| Formula | Space group | Case | expt. | Theory | Remark | Result |
|---|---|---|---|---|---|---|
| Pd$_5$Pt$_2$Co | I4/mmm | NM calculation | - | WC | - | calculated band gap 0.0 eV |
| Cu$_3$FeTa$_4$ | P4/mmm | lattice fixed to that of Zr$_4$FeCu$_3$ | - | r²SCAN | - | elastic constant C13 85.41 GPa; elastic constant C33 109.5 GPa; elastic constant C44 19.29 GPa; largest spin moment on one atom 2.302 μB; Poisson's ratio (Hill average) 0.417; longitudinal speed of sound in a polycrystal 3.147 km/s |
| ordered CdSe$_{0.5}$Te$_{0.5}$ | P3m1 | - | - | evGW0@r2SCAN | - | calculated smallest direct gap 1.253 eV |
| BiLi$_9$Sb$_2$ | Immm | under biaxial strain of +1.5% in the (001) plane | - | HSE | doubtful: the step to a band edge, which was taken from another method's bands, may not hold here | calculated smallest direct gap 1.156 eV |
| Ni$_3$Ir$_4$V | I4/mmm | - | - | HSE | - | bulk modulus 309 GPa |
| GaB$_3$N$_2$P$_2$ | - | two-dimensional (2D) nanosheet | - | GGA-PBEsol | - | electron affinity 3.7 eV |
| NiTa$_6$As$_2$ | P$\bar{6}$2m | - | - | r²SCAN | - | density of states within about 0.2 eV of the Fermi level 0.730 states/eV per atom |
| VPtGeSi | P4mm | - | - | PET-OMat-S (machine-learned potential) | - | lowest optical phonon at the zone centre (negative if imaginary) 118.6 cm⁻¹ |
| La2Y3ScSe9 | P3m1 | - | - | MS1 | - | calculated band gap 1.5 eV |
| W$_2$ZrMoC$_4$ | P2/m | - | - | r²SCAN | - | density of states within about 0.2 eV of the Fermi level 0.445 states/eV per atom; shear modulus (Hill average) 195.3 GPa; Young's modulus (Hill average) 489.4 GPa; Poisson's ratio (Hill average) 0.253; longitudinal speed of sound in a polycrystal 7.179 km/s; transverse speed of sound in a polycrystal 4.127 km/s |
| InScAl2N4 | P3m1 | - | - | GGA-PBEsol | without LO-TO splitting | highest zone-center phonon 753 cm⁻¹ |
| ScSr$_2$O$_3$F | P4/nmm | - | - | GGA-PBEsol | - | shear modulus (Hill average) 47.58 GPa; Young's modulus (Hill average) 123.8 GPa; elastic constant C11 171.6 GPa; elastic constant C12 70.15 GPa; elastic constant C13 68.59 GPa |
| InSc$_2$Y$_2$N$_5$ | Immm | - | - | AM05 | - | volume 13 Å³ per atom |
| CoGdGe$_3$ | Cmmm | - | - | GGA-PBEsol | - | density of states within about 0.2 eV of the Fermi level 0.570 states/eV per atom; spin polarisation near the Fermi level -7.89 %; shear modulus (Hill average) 61.21 GPa; Young's modulus (Hill average) 154.7 GPa; largest spin moment on one atom 7.003 μB; energy relative to the I4mm structure 24.07 meV/atom |
| β-MnO$_2$ | - | - | band gap = 0.26 eV (β) | HSE | - | calculated band gap 1.8 eV |
| WMo3S4Se2Te2 | P3m1 | P3m1 order with 0% unlike pairs | - | r2SCAN+D3(BJ) | - | lattice constant a 3.283 Å; lattice constant c 25.97 Å; density 6.941 g/cm³; mean distance to the nearest neighbour 2.516 Å |
| SnNa$_2$Cl$_4$ | Cmmm | - | - | r²SCAN | - | formation energy -1.6 eV per atom |
| D023 Pd$_3$Mn | - | under biaxial strain of -1.5% in the (001) plane | - | GGA-PBEsol | - | calculated band gap 0.0 eV |
| S | C2/c | under biaxial strain of +1.5% in the (100) plane | - | rev-vdW-DF2 | - | calculated smallest direct gap 1.983 eV |
| body-centered cubic Ag$_3$PO$_4$ | - | (001) plane strained biaxially by +2.25%, remaining dimensions unchanged | - | PBE0 | - | calculated smallest direct gap 2.598 eV; median energy of the optical transitions 10.72 eV |
| Hg$_2$Pb$_2$S$_3$Te | R3m | - | - | PET-MAD-S 1.6 (machine-learned potential) | - | formation energy -0.3 eV per atom |
| WS$_2$ | P$\bar{6}$m2 | - | WS2 (R3m): volume = 17.74 Å³/atom (diffraction) | rVV10 | - | volume 20 Å³ per atom |
| Al$_3$Co$_4$Nb | I4/mmm | under biaxial strain of +2% in the (001) plane | - | MACE-MPA-0 (machine-learned potential) | - | energy relative to the unstrained cell 5.369 meV/atom; mean in-plane stress, positive in tension 3.706 GPa |
| pyrochlore In$_2$Si$_2$O$_7$ | - | under biaxial strain of -1% in the (001) plane | - | HSE | - | calculated smallest direct gap 4.398 eV; energy relative to the unstrained cell 3.265 meV/atom; mean in-plane stress, positive in tension -5.311 GPa |